DFT results

## AgAl3As2Se2 (space group P-4m2, tetragonal)
HSE06 hybrid DFT results
theoretical minimum vertical gap between the valence and conduction bands: 2.08 eV
theoretical energy gap including spin-orbit interaction: 2.01 eV

## Ca7FeNb8F48 (space group P-1, triclinic)
HSE06 hybrid DFT results
theoretical energy gap: 2.22 eV

## orthorhombic LaInO3 (space group Pnma, orthorhombic), native oxygen interstitial
r2SCAN meta-GGA results
binding energy of a single interstitial O atom: -1.27 eV
partial atomic volume of a single added O atom: 10.2 Å3
total magnetic moment of the cell with one extra O atom relative to the pristine cell: 0.00 μB

## Al2VO5 (space group Cmcm, orthorhombic)
r²SCAN+U+rVV10 results
remark: the magnetic order is undecided
maximum atomic magnetic moment μ_max: 0.78 μB
magnetisation μ0M: 0.15 T
energy gain of the FM state over the most stable alternative spin configuration: 1 meV per magnetic atom

## B2 ScZn (211) surface
r²SCAN+rVV10 results
surface energy per unit area: 1.74 J/m2

## Mg2AuGa (space group Fm-3m, cubic)
r2SCAN meta-GGA results
remark: with spin-orbit coupling
decomposition energy (negative if stable): 53 meV per atom

## Ba2CuO2Cl2 (space group I4/mmm, tetragonal)
r²SCAN+rVV10 results
contribution of {001} to the surface area of the equilibrium crystal shape (ECS): 53 %

## Zn2GeSiN4 (space group P21, monoclinic)
HSE06 hybrid DFT results
theoretical minimum vertical gap between the valence and conduction bands: 4.16 eV
theoretical energy gap including spin-orbit interaction: 4.16 eV

## YZrN2 (space group R-3m, rhombohedral), dilute Ta dopant
r2SCAN meta-GGA results
enthalpy of solution of Ta: -0.76 eV
E_sol(Ta) at the solubility limit: 0.61 eV
change in supercell volume due to one Ta atom: -4.3 Å3

## Al7TaSi16O42(O2)3 (space group P1), no spin
r²SCAN+rVV10 results
theoretical energy gap: 3.85 eV

## Nb5W4 (space group I4/mmm, tetragonal)
r2SCAN meta-GGA results
theoretical density: 13.07 g/cc
decomposition energy (negative if stable): 15 meV per atom
E_coh: 7.14 eV per atom
DOS(EF): 0.70 per eV per atom

## ζ-Ti4N3
r2SCAN meta-GGA results
remark: the magnetic order is undecided
maximum atomic magnetic moment μ_max: 0.23 μB
magnetisation μ0M: 0.12 T
abs(P(EF)): 29 %
energy gain of the FM state over the most stable alternative spin configuration: -1 meV per magnetic atom

## Ca3Mg (space group P4/mmm, tetragonal)
r2SCAN meta-GGA results
net magnetization: 0.00 Bohr magnetons per atom

## Mn4FeGe3 (space group P-6c2)
r2SCAN meta-GGA results
maximum atomic magnetic moment μ_max: 3.48 μB
magnetisation μ0M: 1.58 T
abs(P(EF)): 17 %
energy gain of the FM state over the most stable alternative spin configuration: 18 meV per magnetic atom
experimental value: Mn0.8Fe0.2Ge0.6 (alloy, P63/mcm): saturation moment per atom 1.312 μB (Sucksmith balance)

## alpha-BiBr
r²SCAN+rVV10 results
atomic volume: 34.6 Å3/atom
experimental value: volume 33.90 Å³/atom (diffraction)

## rocksalt HfC (100) surface (space group Fm-3m, cubic)
r2SCAN meta-GGA results
electron work function: 4.16 eV
experimental value: work function 3.26 eV (single crystal, (100) face, emitter tip, from Fowler-Nordheim slope and energy distribution, field emission)

## K2Ag2SnSe4 (space group P2/c, monoclinic)
a fit to the RPA's screening (on r²SCAN's bands) results
range-separation parameter: 1.20 Å⁻¹

## Sr3MoO6 (space group R-3, rhombohedral)
r²SCAN+U results
theoretical density: 4.74 g/cc
decomposition energy (negative if stable): 27 meV per atom

## SrPd2In5 (space group Immm, orthorhombic)
r2SCAN meta-GGA results
net magnetization: 0.00 Bohr magnetons per atom

## SrGeO2(OH)2 (space group Cc, monoclinic)
derived from HSE06, and from the study of self-trapping (r²SCAN, with the carrier's self-interaction removed), with any spin-orbit correction results
theoretical Eg (incl. any SOC shift) − STH level depth: 3.11 eV

## Ba4CaCrSi8B4O28 (100) surface (space group Fmm2, orthorhombic)
r2SCAN meta-GGA results
surface energy per unit area: 1.09 J/m2

## chalcopyrite MgSnP2 (110) surface
r2SCAN meta-GGA results
surface energy per unit area: 0.80 J/m2

## LaPd3Sb2 (100) surface (space group C2/m, monoclinic)
r2SCAN meta-GGA results
surface energy per unit area: 0.88 J/m2

## Mg2V2O7 (space group C2/m, monoclinic)
HSE06 hybrid DFT results
net magnetization: 0.00 Bohr magnetons per atom